Simulation summary

In3GaO6 in R3, #146, -1.2% isotropic strain within the (11-20) plane by DFT (PBEsol) -> unit-cell edge length c 14.05 Å, volumetric mass density 7.209 g/cc, average nearest-neighbor distance 2.037 Å, shortest bond length from In to its first coordination sphere 2.097 Å, largest In–ligand distance in the first coordination shell 2.276 Å, strain component in the direction normal to (11-20) 1.084 %
Cu3Au3Sn2 in P-6m2, #187, +0.8% isotropic strain within the (10-10) plane by DFT (PBEsol) -> unit-cell edge length c 4.276 Å, volumetric mass density 12.71 g/cc, average nearest-neighbor distance 2.734 Å, shortest bond length from Au to its first coordination sphere 2.722 Å, largest Au–ligand distance in the first coordination shell 3.227 Å, strain component in the direction normal to (10-10) -1.544 %
rhodochrosite (manganese carbonate), -1% isotropic strain within the (10-10) plane by DFT (r2SCAN) -> unit-cell edge length c 15.36 Å, volumetric mass density 3.782 g/cc, average nearest-neighbor distance 1.466 Å, shortest bond length from C to its first coordination sphere 1.290 Å, largest C–ligand distance in the first coordination shell 1.291 Å, strain component in the direction normal to (10-10) 0.857 % [experimental value: unstrained MnCO3 (hexagonal, R-3c): density 3.7 g/cm³ (298 K); unstrained MnCO3 (rhodochrosite, R-3c): c = 15.689 Å (hexagonal setting, powder XRD)]
lanthanum yttrium oxide in P3m1, #156, +0.75% isotropic strain within the (10-10) plane by DFT (PBE) -> unit-cell edge length c 6.093 Å, volumetric mass density 5.987 g/cc, average nearest-neighbor distance 2.331 Å, shortest bond length from La to its first coordination sphere 2.347 Å, largest La–ligand distance in the first coordination shell 2.634 Å, strain component in the direction normal to (10-10) -0.979 %
InAl7N8 in P3m1, #156, +2% isotropic strain within the (10-10) plane by DFT (PBEsol) -> unit-cell edge length c 20.85 Å, volumetric mass density 3.804 g/cc, average nearest-neighbor distance 1.926 Å, shortest bond length from In to its first coordination sphere 2.070 Å, largest In–ligand distance in the first coordination shell 2.222 Å, strain component in the direction normal to (10-10) -1.288 %
RbCsGeF6 in P3m1, #156 by DFT (PBE) (remark: doubtful) -> unit-cell edge length c 5.272 Å
Hf7ZrN8 in P-6m2, #187, +1% isotropic strain within the (10-10) plane by DFT (PBEsol) -> unit-cell edge length c 21.76 Å, volumetric mass density 13.04 g/cc, average nearest-neighbor distance 2.246 Å, shortest bond length from N to its first coordination sphere 2.239 Å, largest N–ligand distance in the first coordination shell 2.292 Å, strain component in the direction normal to (10-10) -0.527 %
La4Zr3O12 in R-3, #148, -0.8% isotropic strain within the (10-10) plane by DFT (PBE) -> unit-cell edge length c 26.73 Å, volumetric mass density 6.417 g/cc, average nearest-neighbor distance 2.152 Å, shortest bond length from O to its first coordination sphere 2.058 Å, largest O–ligand distance in the first coordination shell 2.437 Å, strain component in the direction normal to (10-10) 0.605 %
NaTi2CAs in P4mm, #99, -3.6% strain applied along the [100] axis by DFT (PBEsol) -> unit-cell edge length c 5.908 Å, volumetric mass density 3.619 g/cc, average nearest-neighbor distance 2.239 Å, shortest bond length from C to its first coordination sphere 2.035 Å, largest C–ligand distance in the first coordination shell 2.103 Å, average transverse strain 1.423 %
CoPtSi2 in P4/mmm, #123 by DFT (PBEsol) (remark: doubtful) -> unit-cell edge length c 6.184 Å
Sc2ZnPb in P4/mmm, #123, +4.5% strain applied along the [100] axis by DFT (PBEsol) -> unit-cell edge length c 6.699 Å, volumetric mass density 7.311 g/cc, average nearest-neighbor distance 2.957 Å, shortest bond length from Zn to its first coordination sphere 2.917 Å, largest Zn–ligand distance in the first coordination shell 2.917 Å, average transverse strain -2.211 %
BST50 in P4/mmm, #123, +1.2% strain applied along the [100] axis by DFT (r2SCAN) -> unit-cell edge length c 3.934 Å, volumetric mass density 5.572 g/cc, average nearest-neighbor distance 2.138 Å, shortest bond length from Ba to its first coordination sphere 2.789 Å, largest Ba–ligand distance in the first coordination shell 2.829 Å, average transverse strain -0.265 %
La3In in P63/mmc, -1.2% biaxial strain in the (10-10) plane by DFT (PBEsol) -> unit-cell edge length c 5.492 Å, volumetric mass density 7.256 g/cc, average nearest-neighbor distance 3.293 Å, shortest bond length from La to its first coordination sphere 3.251 Å, largest La–ligand distance in the first coordination shell 3.854 Å, strain component in the direction normal to (10-10) 1.119 %
CaPbTi2O6 in Pmm2, #25 by DFT (PBEsol) (remark: doubtful) -> unit-cell edge length c 4.468 Å
Zr4TaC5 in I4/mmm, -1.6% uniaxial strain along [100] by DFT (PBEsol) -> unit-cell edge length c 23.14 Å, volumetric mass density 8.225 g/cc, average nearest-neighbor distance 2.271 Å, shortest bond length from C to its first coordination sphere 2.220 Å, largest C–ligand distance in the first coordination shell 2.396 Å, average transverse strain 0.359 %
ScInGaAlS6 in R3, #146, -1% isotropic strain within the (11-20) plane by DFT (PBE) -> unit-cell edge length c 16.94 Å, volumetric mass density 3.751 g/cc, average nearest-neighbor distance 2.457 Å, shortest bond length from Ga to its first coordination sphere 2.435 Å, largest Ga–ligand distance in the first coordination shell 2.578 Å, strain component in the direction normal to (11-20) 0.960 %
ScInO3 in R3c, #161, -0.5% isotropic strain within the (10-10) plane by DFT (PBEsol) -> unit-cell edge length c 14.34 Å, volumetric mass density 5.713 g/cc, average nearest-neighbor distance 2.067 Å, shortest bond length from In to its first coordination sphere 2.119 Å, largest In–ligand distance in the first coordination shell 2.273 Å, strain component in the direction normal to (10-10) 0.473 %
Ga6N5As in R32 by r²SCAN+rVV10 (remark: doubtful) -> unit-cell edge length c 19.00 Å
Cd2SSe in P6_3mc, #186 by DFT (PBE) (remark: doubtful) -> unit-cell edge length c 14.01 Å
hydrogen chloride in I4mm, #107, pressure: 3 GPa by r²SCAN+D3(BJ) -> unit-cell edge length c 4.869 Å, volumetric mass density 1.974 g/cc, average nearest-neighbor distance 1.284 Å, shortest bond length from Cl to its first coordination sphere 1.284 Å, largest Cl–ligand distance in the first coordination shell 1.284 Å [experimental value: HCl (solid) at ambient pressure: density 1.503 g/cm³ (78 K)]
TaSiC2 in P3m1, #156, -1% isotropic strain within the (10-10) plane by DFT (PBE) -> unit-cell edge length c 21.93 Å, volumetric mass density 7.898 g/cc, average nearest-neighbor distance 1.961 Å, shortest bond length from C to its first coordination sphere 1.913 Å, largest C–ligand distance in the first coordination shell 2.166 Å, strain component in the direction normal to (10-10) 0.628 %
CaCoO2 in P4/mmm, +0.8% uniaxial strain along [100] by DFT (PBE) -> unit-cell edge length c 3.233 Å, volumetric mass density 4.602 g/cc, average nearest-neighbor distance 2.055 Å, shortest bond length from Ca to its first coordination sphere 2.495 Å, largest Ca–ligand distance in the first coordination shell 2.513 Å, average transverse strain -0.285 %
Cu2InGaO4 in P-3m1, #164, +1.6% isotropic strain within the (10-10) plane by DFT (PBE) -> unit-cell edge length c 11.83 Å, volumetric mass density 5.995 g/cc, average nearest-neighbor distance 1.937 Å, shortest bond length from O to its first coordination sphere 1.879 Å, largest O–ligand distance in the first coordination shell 2.106 Å, strain component in the direction normal to (10-10) -1.554 %
ScCu2InS4 in I-4, #82, +1.5% isotropic strain within the (100) plane by DFT (PBEsol) -> unit-cell edge length c 11.27 Å, volumetric mass density 4.162 g/cc, average nearest-neighbor distance 2.339 Å, shortest bond length from S to its first coordination sphere 2.295 Å, largest S–ligand distance in the first coordination shell 2.479 Å, strain component in the direction normal to (100) -2.328 %